With PBE0, we obtain for InScN2 (space group P3m1) (biaxially strained by +1% in the (0001) plane) a computed direct gap Eg,dir of 3.173 eV. With mBJ, we obtain for HgZnSSe (space group P3m1) a computed direct gap Eg,dir of 1.047 eV. Calculations on YTaBr2Cl6 (space group P1) (+1% [001] uniaxial strain) with DFT-LDA yield a computed direct gap Eg,dir of 1.626 eV. With GW (G0W0@PBE), we obtain for NaBiS2 (space group R-3m) (+3% [11-20] uniaxial strain) a computed direct gap Eg,dir of 2.181 eV. In the lab, NaBiS2 (alloy, Fm-3m) shows a band gap of 1.4 eV (nanostructure, optical absorption). With mBJ, we obtain for Al5P3As2 (space group I-4m2) a computed direct gap Eg,dir of 2.363 eV. Calculations on CdSiP2 (space group P-4m2) (under 2 GPa pressure) with HSEsol yield a computed direct gap Eg,dir of 1.234 eV. Experimentally, CdSiP2 (chalcopyrite, I-42d) at ambient pressure has a smallest direct gap of 2.71 eV (90 K, thermoreflectance). Calculations on AuBiCl4 (space group Cmmm) with PBE0@PBE yield a computed direct gap Eg,dir of 2.730 eV. With GGA-PBEsol, we obtain for CdZn2SeTe2 (space group Cm) (biaxially strained by +2.4% in the (010) plane) a computed direct gap Eg,dir of 0.413 eV. With PBE0, we obtain for zinc-blende AlP a computed direct gap Eg,dir of 5.088 eV. As measured, AlP (F-43m) has a smallest direct gap of 3.6 eV (298 K, at zone centre). Calculations on In2PAs (space group F-43m) (-0.8% biaxial strain in the (001) plane) with AM05 yield a computed direct gap Eg,dir of 0.148 eV. With GW (G0W0@PBE), we obtain for cubic BaF2 (space group Fm-3m) a computed direct gap Eg,dir of 9.580 eV. In the lab, it shows a smallest direct gap of 11.0 eV (far-UV reflectance). With DFT-LDA, we obtain for IF3 (space group Cmc21) ([001], [010] shear strain component = +1.5%) a computed direct gap Eg,dir of 1.652 eV.